Computed values

tetragonal terbium phosphate; optB88-vdW; C33: 359 GPa; C44: 71.6 GPa; C66: 15.4 GPa
hercynite (iron aluminate); PBEsol; C33: 262 GPa; C44: 105 GPa; C66: 105 GPa [expt.: C44 = 133.5 GPa (hercynite, spinel, single crystal, 298 K)]
beta-iron monoboride (space group No. 62); AM05; C33: 560 GPa; C44: 222 GPa; C66: 225 GPa
YCrO4 (yttrium chromate(V)) (space group No. 141); PBE; C33: 287 GPa; C44: 45.0 GPa; C66: 16.0 GPa
hauerite (manganese disulfide) (space group No. 205); r²SCAN+D4; C33: 127 GPa; C44: 38.2 GPa; C66: 38.2 GPa
cadmoselite (cadmium selenide); SCAN; C33: 81.6 GPa; C44: 13.3 GPa; C66: 14.3 GPa [expt.: C33 = 84.3 GPa, C44 = 13.4 GPa (hexagonal, single crystal, 298 K), C66 = 14.5 GPa (wurtzite)]
B2 cobalt aluminide (space group No. 221); vdW-DF3-opt2; C33: 314 GPa; C44: 144 GPa; C66: 144 GPa
szomolnokite (FeSO4·H2O) (space group C2/c); PBE+U; C33: 62.7 GPa; C44: 23.2 GPa; C66: 27.8 GPa